DFT results

With DFT (PBEsol), we obtain for CuGaSeTe (Cc, no. 9) a lattice constant a of 8.176 Å, a lattice constant b of 8.176 Å, a lattice constant c of 7.027 Å, a density of 5.865 g/cm³, a mean distance to the nearest neighbour of 2.442 Å and a β of the conventional cell of 125.0 °.
Calculations on MnOTe (Imm2) (-1% biaxial strain in the (001) plane) with DFT (PBEsol) yield a lattice constant a of 6.811 Å, a lattice constant b of 6.811 Å, a lattice constant c of 9.657 Å, a density of 5.887 g/cm³, a mean distance to the nearest neighbour of 2.158 Å and a shortest distance from Te to its first shell of neighbours of 2.657 Å. Experimentally, unstrained MnOTe (phase not stated) has a density of 5.08 g/cm³ (powder).
Calculations on RuNiAl₄ (I4/mmm, no. 139) ((001) plane strained biaxially by -0.5%) with DFT (PBEsol) yield a lattice constant a of 5.899 Å, a lattice constant c of 5.424 Å, a density of 4.710 g/cm³, a mean distance to the nearest neighbour of 2.488 Å, a shortest distance from Ni to its first shell of neighbours of 2.488 Å and a longest distance from Ni to its first shell of neighbours of 2.712 Å.
Calculations on CoPd (R-3m, no. 166) with DFT (PBE) yield a lattice constant a of 2.680 Å, a lattice constant c of 12.89 Å, a density of 10.28 g/cm³, a mean distance to the nearest neighbour of 2.647 Å, a shortest distance from Co to its first shell of neighbours of 2.647 Å and a longest distance from Co to its first shell of neighbours of 2.680 Å.
Calculations on Ba2Cu2PSb (P-6m2) (+3% biaxial strain in the (0001) plane) with DFT (PBEsol) yield a lattice constant a of 4.478 Å, a lattice constant c of 9.091 Å, a density of 5.833 g/cm³, a mean distance to the nearest neighbour of 2.843 Å, a shortest distance from Cu to its first shell of neighbours of 2.585 Å and a longest distance from Cu to its first shell of neighbours of 2.585 Å.
With DFT (PBEsol), we obtain for Cd3PSb (Pmm2) a lattice constant a of 4.293 Å, a lattice constant b of 4.547 Å, a lattice constant c of 6.711 Å, a density of 6.211 g/cm³, a mean distance to the nearest neighbour of 2.709 Å and a shortest distance from Cd to its first shell of neighbours of 2.644 Å.
Calculations on SiPbN₂F₂ (Cmmm, no. 65) (at 5 GPa) with DFT (PBEsol) yield a lattice constant a of 6.200 Å, a lattice constant b of 7.401 Å, a lattice constant c of 2.963 Å, a density of 7.361 g/cm³, a mean distance to the nearest neighbour of 1.881 Å and a change in volume of -3.072 %.
Calculations on Sn₃PO₄F₃ (R3, no. 146) ((0001) plane strained biaxially by -1%) with DFT (PBE) yield a lattice constant a of 12.20 Å, a lattice constant c of 4.736 Å, a density of 4.146 g/cm³, a mean distance to the nearest neighbour of 1.862 Å, a shortest distance from F to its first shell of neighbours of 2.117 Å and a longest distance from F to its first shell of neighbours of 2.320 Å. When unstrained Sn3PO4F3 (R3) is measured, a = 11.854, c = 4.627 Å (single crystal, 295 K, single-crystal X-ray diffraction).
With DFT (PBEsol), we obtain for Ti₈CN₃ (C222, no. 21) ((001) plane strained biaxially by +2%) a lattice constant a of 5.959 Å, a lattice constant b of 8.972 Å, a lattice constant c of 5.756 Å, a density of 4.715 g/cm³, a mean distance to the nearest neighbour of 2.064 Å and a shortest distance from C to its first shell of neighbours of 2.078 Å.
With PBE+D3(BJ), we obtain for ZrSnS₄ (P2/m, no. 10) (uniaxial [001] strain of +2%) a lattice constant a of 5.682 Å, a lattice constant b of 3.630 Å, a lattice constant c of 6.539 Å, a density of 4.165 g/cm³, a mean distance to the nearest neighbour of 2.556 Å and a shortest distance from S to its first shell of neighbours of 2.553 Å.
Calculations on Cu2H2OS (Pm) (-1.6% biaxial strain in the (001) plane) with DFT (PBE) yield a lattice constant a of 4.225 Å, a lattice constant b of 3.699 Å, a lattice constant c of 4.523 Å, a density of 4.162 g/cm³, a mean distance to the nearest neighbour of 1.485 Å and a shortest distance from Cu to its first shell of neighbours of 2.000 Å.
With DFT (PBEsol), we obtain for TaVO5 (I4mm) (at 4 GPa) a lattice constant a of 5.058 Å, a lattice constant c of 8.965 Å, a density of 4.515 g/cm³, a mean distance to the nearest neighbour of 1.779 Å, a shortest distance from Ta to its first shell of neighbours of 1.852 Å and a longest distance from Ta to its first shell of neighbours of 1.904 Å.
With DFT (PBE), we obtain for GaAlN₂ (P3m1, no. 156) a lattice constant a of 3.172 Å, a lattice constant c of 5.143 Å, a density of 4.623 g/cm³ and a mean distance to the nearest neighbour of 1.922 Å.
Calculations on CuMnSb (I-4m2) with DFT (PBE) yield a lattice constant a of 4.321 Å, a lattice constant c of 6.056 Å, a density of 7.058 g/cm³ and a mean distance to the nearest neighbour of 2.638 Å.
With DFT (PBE), we obtain for YScV₂O₆ (P-3m1, no. 164) (antiferromagnetic order between adjacent (0001) planes) a lattice constant a of 3.364 Å, a lattice constant c of 12.24 Å, a density of 4.592 g/cm³ and a mean distance to the nearest neighbour of 2.023 Å.
Calculations on Sc₅InN₆ (C2/m, no. 12) ((001) plane strained biaxially by -1.6%) with DFT (PBE) yield a lattice constant a of 16.41 Å, a lattice constant b of 3.173 Å, a lattice constant c of 5.613 Å, a density of 5.081 g/cm³, a mean distance to the nearest neighbour of 2.222 Å and a shortest distance from In to its first shell of neighbours of 2.283 Å.
With DFT (PBEsol), we obtain for TiNbSi4 (Amm2) (-3% uniaxial strain along [001]) a lattice constant a of 3.602 Å, a lattice constant b of 3.547 Å, a lattice constant c of 13.17 Å, a density of 4.996 g/cm³, a mean distance to the nearest neighbour of 2.509 Å and a shortest distance from Ti to its first shell of neighbours of 2.570 Å.
With DFT (PBEsol), we obtain for zirconium germanate (ZrGeO₄) (Cmmm, no. 65) a lattice constant a of 6.537 Å, a lattice constant b of 6.679 Å, a lattice constant c of 3.060 Å, a density of 5.664 g/cm³ and a mean distance to the nearest neighbour of 1.942 Å.
With DFT (LDA), we obtain for MgZn₂O₃ (Cm, no. 8) a lattice constant a of 16.68 Å, a lattice constant b of 3.222 Å, a lattice constant c of 5.116 Å, a density of 4.906 g/cm³, a mean distance to the nearest neighbour of 1.949 Å and a β of the conventional cell of 90.00 °.
With DFT (PBEsol), we obtain for NaLaZr₂O₆ (Imm2, no. 44) ((001) plane strained biaxially by +2.4%) a lattice constant a of 5.921 Å, a lattice constant b of 8.250 Å, a lattice constant c of 5.625 Å, a density of 5.323 g/cm³, a mean distance to the nearest neighbour of 2.149 Å and a shortest distance from La to its first shell of neighbours of 2.348 Å.
Calculations on NbW₂Mo₃C₆ (P3m1, no. 156) (uniaxial [11-20] strain of +4.5%) with DFT (r2SCAN) yield a lattice constant a of 2.934 Å, a lattice constant c of 16.95 Å, a density of 10.48 g/cm³, a mean distance to the nearest neighbour of 2.185 Å, a shortest distance from Mo to its first shell of neighbours of 2.158 Å and a longest distance from Mo to its first shell of neighbours of 2.251 Å.
With DFT (r2SCAN), we obtain for NaCl-type rubidium iodide (at 3 GPa) a lattice constant a of 6.985 Å, a density of 4.138 g/cm³, a mean distance to the nearest neighbour of 3.493 Å, a shortest distance from Rb to its first shell of neighbours of 3.493 Å, a longest distance from Rb to its first shell of neighbours of 3.493 Å and a change in volume of -16.02 %. Experiment gives RbI (NaCl type, Fm-3m) at ambient pressure a density of 3.55 g/cm³. Experiment gives RbI (rocksalt, Fm-3m) at ambient pressure a = 7.32 Å.
Calculations on PZT 50/50 (Pb₂ZrTiO₆) (R3m, no. 160) with DFT (PBEsol) yield a lattice constant a of 5.707 Å, a lattice constant c of 14.17 Å, a density of 8.097 g/cm³, a mean distance to the nearest neighbour of 2.057 Å, a shortest distance from O to its first shell of neighbours of 1.892 Å and a longest distance from O to its first shell of neighbours of 2.061 Å.
Calculations on Ba₂ZrTiO₆ (P4/mmm, no. 123) with DFT (PBEsol) yield a lattice constant a of 4.106 Å, a lattice constant c of 8.141 Å, a density of 6.169 g/cm³, a mean distance to the nearest neighbour of 2.175 Å, a shortest distance from Ti to its first shell of neighbours of 1.940 Å and a longest distance from Ti to its first shell of neighbours of 2.053 Å.